Computed values

| crystal | space group | system | method | remark | result | expt. |
|---|---|---|---|---|---|---|
| BAl2NP2 | P3m1 | - | GGA-PBE | - | bulk modulus 109 GPa | - |
| Al9Ta2Ti | Fmmm | +1.5% equibiaxial strain in (001), other strain components zero | PET-OMat-S (machine-learned potential) | without LO-TO splitting | top optical phonon 351 cm⁻¹ | - |
| InCuGdO4 | I4mm | - | MACE-MPA-0 (machine-learned potential) | - | energy of formation -1.98 eV per atom | - |
| α-caesium chloride | Pm-3m | - | GW (G0W0 from PBE) | - | calculated smallest direct gap 7.905 eV | band gap 8.3 eV |
| Mn3Zr2Si | Ama2 | - | GGA-PBE | - | energy of formation -0.44 eV per atom | - |
| PbBaS2 | R-3m | - | GGA-PBEsol | - | lattice constant a 4.348 Å; lattice constant c 21.19 Å; density 5.868 g/cm³; mean distance to the nearest neighbour 3.044 Å; shortest distance from Pb to its first shell of neighbours 3.017 Å; longest distance from Pb to its first shell of neighbours 3.017 Å | - |
| lead ferrotantalate (Pb2FeTaO6) | P4/mmm | - | PBE+U | not the ground state | net moment 0.50 μB per atom | - |
| niobium(IV) selenide (NbSe2) | - | ultrathin sheet, +0.5% in-plane uniaxial strain perpendicular to the shortest lattice vector | optB88-vdW | - | lowest optical phonon at the zone centre (negative if imaginary) 122.3 cm⁻¹ | - |
| SnMg2Se6S | - | ultrathin sheet | r²SCAN+D3(BJ) | doubtful | ionization potential 6.47 eV | - |
| Al16Fe7Ti6 | Immm | - | GGA-PBE | - | largest spin moment on one atom 1.110 μB | - |
| Ru2LaLiO6 | Imm2 | - | MACE-MPA-0 (machine-learned potential) | without LO-TO splitting | top optical phonon 593 cm⁻¹ | - |
| MoZrN2 | P-6m2 | - | LDA | - | volume 10.5 Å³ per atom | - |
| Y3LaO6 | Cm | ε_[001] = +1.6%, uniaxial | LDA | doubtful | hole mass (harmonic mean over directions) 1.028 m_e | - |
| W2SSe3 | P3m1 | +1.5% uniaxial strain along [1-100], other dimensions held | r²SCAN+D3(BJ) | - | energy relative to the unstrained cell 2.952 meV/atom; uniaxial stress, positive in tension 3.114 GPa | - |
| CuPt-ordered AlInP2 | - | under 1 GPa | GW (G0W0 from PBEsol) | - | calculated band gap 1.94 eV | Al0.5In0.5P (alloy, F-43m): smallest direct gap 2.61 eV (film, 6e+17 carriers per cm³, p-type cladding layer in laser structure, photoreflectance) |
| wurtzite GaAs | P63mc | -1.2% biaxial strain in the (0001) plane | LDA | - | volume 21.8 Å³ per atom | unstrained GaAs (F-43m): volume 22.59 Å³/atom (diffraction) |
| BaRbI3 | Pnma | cell parameters taken from RbPbI3 | RPBE | doubtful | hole mass (harmonic mean over directions) 1.242 m_e | - |
| Os4MnBa2Si4 | Cmcm | - | GGA-PBE | - | net moment 0.36 μB per atom | - |
| Al2GaInN4 | P3m1 | (0001)-plane biaxial strain: -2% | GGA-PBE | - | hole mass (harmonic mean over directions) 0.642 m_e; energy relative to the unstrained cell 11.44 meV/atom; mean in-plane stress, positive in tension -7.679 GPa | - |
| FeKSe2 | C2/c | (001)-plane biaxial strain: +3% | GGA-PBE | not the ground state | longest distance from K to its first shell of neighbours 3.688 Å; strain normal to the (001) plane -1.147 % | - |
| Pb3S2Se | P-3m1 | - | SevenNet-0 (machine-learned potential) | - | shear modulus (Hill average) 21.62 GPa; Young's modulus (Hill average) 56.21 GPa; elastic constant C11 74.57 GPa; elastic constant C12 28.07 GPa; elastic constant C13 38.19 GPa; elastic constant C33 63.39 GPa | - |
| PdNi5Al6 | C2/m | +1.5% biaxial strain in the (010) plane | GGA-PBEsol | - | density of states within about 0.4 eV of the Fermi level 0.412 states/eV per atom; energy relative to the unstrained cell 2.694 meV/atom; mean in-plane stress, positive in tension 2.813 GPa | - |
| H4MgCdO4 | - | ultrathin sheet | r²SCAN | - | lattice constant a 3.283 Å; lattice constant b 5.835 Å; height between the outermost atoms 4.123 Å; shortest distance from O to its first shell of neighbours 0.961 Å; longest distance from O to its first shell of neighbours 0.961 Å | - |
| AgO4I | I-42m | +2% equibiaxial strain in (001), other strain components zero | vdW-DF | - | energy relative to the unstrained cell 3.851 meV/atom; mean in-plane stress, positive in tension 1.506 GPa | - |
| AlNbTiC | P-3m1 | ε_[0001] = +1.2%, uniaxial | SCAN | - | density of states within about 0.2 eV of the Fermi level 0.285 states/eV per atom | - |
| PtHfS2Se2 | Pm | [010], [100] shear strain component = +4.5% | GW (G0W0 from PBE) | - | calculated band gap 1.06 eV | - |
| AlNa3CSe | Ima2 | (001)-plane biaxial strain: -2% | GGA-PBEsol | - | mean electron mass 0.17 electron masses | - |
| Cd4PbSe5 | Imm2 | +1.5% equibiaxial strain in (010), other strain components zero | GGA-PBE | doubtful | energy relative to the unstrained cell 3.151 meV/atom | - |
| Ga12MnLu4 | Im-3m | - | GGA-PBE | - | energy of formation -0.47 eV per atom | - |
| In4NP3 | R3m | -1% uniaxial strain along [1-100] | GFN1-xTB (tight binding) | - | energy relative to the unstrained cell 0.604 meV/atom; uniaxial stress, positive in tension -0.694 GPa | - |
| Ni2Ta4C | Fd-3m | - | GGA-PBE | - | energy of formation -0.43 eV per atom | - |
| manganese monosulfide (MnS) | R-3m | - | GGA-PBEsol | - | lattice constant a 3.579 Å; lattice constant c 8.651 Å; density 4.517 g/cm³; mean distance to the nearest neighbour 2.519 Å; shortest distance from S to its first shell of neighbours 2.519 Å; longest distance from S to its first shell of neighbours 2.519 Å | MnS (cubic): density 3.99 g/cm³ (298 K) |